Simulation summary

## GeSb2Se2Te2 (space group R-3m, rhombohedral), at p = 1 GPa
revTPSS results
calculated band gap: 0.00 eV

## HfNb7N8 (space group Pmmm)
DFT (PBEsol) results
calculated band gap: 0.00 eV

## Ta2ZrPbSe8 (space group Cm, monoclinic)
HSE06 hybrid DFT results
calculated band gap: 0.58 eV

## wurtzite GaN (space group P63mc), on the lattice of AlN
HSE06@PBE results
calculated band gap: 3.74 eV
experimental value: unstrained GaN (hexagonal, P63mc): band gap = 3.36 eV (300 K)

## rutile-type silicon dioxide
HSE06 hybrid DFT results
calculated band gap: 7.09 eV
experimental value: optical gap = 8.75 eV (single crystal, 290 K, optical absorption threshold)

## CdPbSe2 (space group Cm, monoclinic), fixed PbCdS2 cell
HSE06@PBE results
calculated band gap: 1.18 eV

## Ga2TeSe (space group P-3m1, trigonal), under biaxial strain of +1% in the (0001) plane
DFT-LDA results
remark: doubtful: the gap is so narrow that the bands may be crossed or inverted
calculated band gap: 0.09 eV
experimental value: GaTe0.5Se0.5 (alloy, monoclinic, C2/m): band gap = 1.8 eV (nanostructure, photoluminescence)

## AsVSe4, two-dimensional structure
DFT (PBEsol) results
calculated band gap: 0.00 eV

## CrFeSi2 (space group P21, monoclinic)
DFT (PBE) results
calculated band gap: 0.00 eV

## In3AsSb2 (space group I4/mmm, tetragonal)
r2SCAN+rVV10 results
calculated band gap: 0.00 eV

## NiSb2Te4, two-dimensional structure, +2% in-plane biaxial strain
DFT (PBEsol) results
calculated band gap: 0.00 eV

## beta-nickel monohydride
DFT (PBEsol) results
calculated band gap: 0.00 eV